{"compound": "monoclinic C₁₂H₈AgN₅O₃", "space_group": "C2", "system": "under an applied pressure of 4.5 GPa", "method": "HSE06+D3(BJ)", "calculated electronic band gap [eV]": 2.9}
{"compound": "cubic Ba₂MgRhO₆", "space_group": "Fm-3m", "method": "DFT-HSE06", "remark": "not the ground state; doubtful", "calculated electronic band gap [eV]": 0.6}
{"compound": "orthorhombic Hf₆CrOsRu₄", "space_group": "Immm", "method": "DFT-HSE06", "calculated electronic band gap [eV]": 0.0}
{"compound": "tetragonal ScZr₃Cu₄", "space_group": "P4/mmm", "method": "GAM", "calculated electronic band gap [eV]": 0.0}
{"compound": "triclinic As₂SO₂", "space_group": "P1", "system": "P1 atomic arrangement with 56% mixed pairs", "method": "HSE06+D3", "calculated electronic band gap [eV]": 3.7}
{"compound": "tetragonal Pb₄CdSe₂Te₃", "space_group": "I4mm", "method": "DFT-r2SCAN", "calculated electronic band gap [eV]": 0.4}
{"compound": "NbCr4Al3", "space_group": "P4/mmm", "method": "DFT-HSE06", "calculated electronic band gap [eV]": 0.0}
{"compound": "tetragonal B₇NP₆", "space_group": "I-4m2", "method": "mBJ", "calculated electronic band gap [eV]": 1.4}
{"compound": "hexagonal La₂Cu₂PbSn", "space_group": "P-6m2", "system": "biaxially strained by -0.8% in the (0001) plane", "method": "DFT-r2SCAN", "calculated electronic band gap [eV]": 0.0}
{"compound": "PtNO2F6", "space_group": "Cmmm", "system": "+0.8% uniaxial strain along [010]", "method": "r2SCAN+D3(BJ)", "calculated electronic band gap [eV]": 0.0}
{"compound": "monoclinic ordered Sb₂Se₁.₂₅S₀.₂₅Te₁.₅", "space_group": "Cm", "system": "+3% uniaxial deformation along [100], cell otherwise fixed", "method": "HSE06+D3(BJ)", "calculated electronic band gap [eV]": 0.7}
{"compound": "CsCl-type RuGa", "system": "biaxially strained by -1.5% in the (001) plane", "method": "GW (G0W0 from PBEsol)", "calculated electronic band gap [eV]": 0.0}
{"compound": "orthorhombic Ag₃BiSe₄", "space_group": "Amm2", "method": "DFT-HSE06", "calculated electronic band gap [eV]": 0.0}
{"compound": "tetragonal K₂CaH₄", "space_group": "I4/mmm", "method": "HSE06@PBE", "calculated electronic band gap [eV]": 4.6}
{"compound": "wurtzite-derived Zn₂PN₃", "system": "uniaxial strain ε = +1.2% along [100]", "method": "DFT-PBEsol", "calculated electronic band gap [eV]": 2.7, "experiment": "unstrained Zn2PN3 (Cmc21): band gap 3.8 eV (powder, 295 K, diffuse reflectance)"}
{"compound": "3R-molybdenum diselenide", "system": "uniaxial strain ε = +2% along [0001]", "method": "HSE06+D3", "calculated electronic band gap [eV]": 1.6, "experiment": "MoSe2 (R3m): optical gap 1.54 eV (nanostructure, 1 layer, photoluminescence)"}
{"compound": "monoclinic ordered Cs₀.₅K₀.₅GeH₃", "space_group": "Pm", "method": "Hartree-Fock", "calculated electronic band gap [eV]": 8.6}
{"compound": "monoclinic ordered Hf₀.₅Zr₀.₅NbO₄", "space_group": "Cm", "method": "DFT (LDA)", "calculated electronic band gap [eV]": 0.0}
{"compound": "orthorhombic CuCoPtPd", "space_group": "Pmmm", "method": "PBEsol+DMFT", "calculated electronic band gap [eV]": 0.0}
{"compound": "monoclinic LiNb₁₃O₃₃", "space_group": "C2/m", "system": "shear strain of +1.5% between the [100] and [010] directions", "method": "HISS", "remark": "doubtful: the cells may differ in a second way, such as a distortion that only some of them made, so their differences needn't come from the stated change", "calculated electronic band gap [eV]": 4.0}
{"compound": "tetragonal C₂ZnN₂", "space_group": "I-42d", "system": "under an applied pressure of 8 GPa", "method": "sX-LDA", "calculated electronic band gap [eV]": 6.4}
{"compound": "cubic PuB₁₂ (plutonium dodecaboride)", "space_group": "Fm-3m", "system": "+3% uniaxial deformation along [001], cell otherwise fixed", "method": "DFT (LDA)", "calculated electronic band gap [eV]": 0.0}
{"compound": "trigonal Fe₉Al₂Ge", "space_group": "P-3m1", "method": "PBEsol+DMFT", "calculated electronic band gap [eV]": 0.0}
{"compound": "trigonal Mg₂SiS₄", "space_group": "P-3m1", "system": "+2% uniaxial deformation along [11-20], cell otherwise fixed", "method": "DFT-HSE06", "calculated electronic band gap [eV]": 3.3}
{"compound": "orthorhombic ordered NbMo₀.₅W₀.₅S₄", "space_group": "Pmm2", "method": "HSE06+D3(BJ)", "calculated electronic band gap [eV]": 0.0}
{"compound": "Zr5N4", "space_group": "I4/m", "method": "DFT-r2SCAN", "calculated electronic band gap [eV]": 0.0}
{"compound": "SrPt2Zn3", "space_group": "Cmcm", "method": "vdW-DF-C09", "calculated electronic band gap [eV]": 0.0}
{"compound": "tetragonal Ga₂Se₂Te", "space_group": "I4₁md", "system": "biaxially strained by +0.75% in the (001) plane", "method": "DFT (LDA)", "calculated electronic band gap [eV]": 1.6}
{"compound": "AuPbTeF", "space_group": "P4/nmm", "system": "on the lattice of AgPbTeF", "method": "DFT-HSE06", "calculated electronic band gap [eV]": 0.9}
{"compound": "tetragonal CsK₂MnS₄", "space_group": "I-42m", "method": "RS-DDH", "calculated electronic band gap [eV]": 2.7}
{"compound": "monoclinic Ni₃Sn₄", "space_group": "C2/m", "system": "-3.6% uniaxial deformation along [100], cell otherwise fixed", "method": "HSEsol", "calculated electronic band gap [eV]": 0.0, "experiment": "unstrained Ni3Sn4 (C2/m): band gap 0 eV (metallic, no gap)"}
{"compound": "monoclinic ordered In₀.₆Ga₀.₄As₀.₄Sb₀.₆", "space_group": "Cm", "system": "constrained to the In₃Al₂As₂Sb₃ lattice", "method": "DFT (LDA)", "calculated electronic band gap [eV]": 0.0}